| Formula | Space group | Case | Method | Computed band gap [eV] | expt. |
|---|---|---|---|---|---|
| YAgAu2 | P4/mmm, No. 123 | lattice parameters set to YRhAu2 values | HSE06 | 0.00 | - |
| ScGa2N3 | Imm2, No. 44 | lattice parameters set to ScIn2N3 values | vdW-DF-C09 | 1.38 | - |
| KGeNO | Pmmn, No. 59 | - | LDA | 1.51 | - |
| MgTl2ZnF6 | Fm-3m | - | LDA | 3.81 | - |
| AgNO3 | R-3c, No. 167 | - | PBEsol+D3(BJ) | 1.44 | - |
| Pb3MgSe2Te2 | R3m, No. 160 | +1% equibiaxial strain in (10-10) | DSH+SOC | 0.36 | - |
| TiGeSi2O8 | Immm, No. 71 | - | HSE06 | 3.51 | - |
| chalcopyrite CdSnP2 | - | applied [110]–[001] shear of +3% | HISS | 1.59 | unstrained CdSnP2 (I-42d): band gap = 1.17 eV |
| HgPbCl6 | R-3 | - | r2SCAN+D3(BJ) | 0.91 | - |
| CaZn2La | Fm-3m | - | LDA (VWN) | 0.00 | - |
| 4H-Ge | P6_3/mmc, No. 194 | uniaxial ε_[11-20] = -2.4%, ε_⊥ = 0 | r2SCAN0 | 1.37 | - |
| Al2InP3 | P6_322, No. 182 | -3.6% equibiaxial strain in (10-10), other strain components zero | GGA-PBEsol | 0.00 | - |
| 4Hb-TaS2 | - | -1.5% equibiaxial strain in (11-20) | HSE03 | 0.00 | - |
| rock-salt CdS | Fm-3m | -1% biaxial strain in the (110) plane | HISS | 1.62 | unstrained CdS (P63mc): band gap = 2.58 eV (at 1.3 K) |
| Ta2NbV3Mn6 | Cmmm | +3% biaxial strain in the (010) plane | HSE06 | 0.00 | - |
| Ti4In | Immm, No. 71 | - | TPSS | 0.00 | - |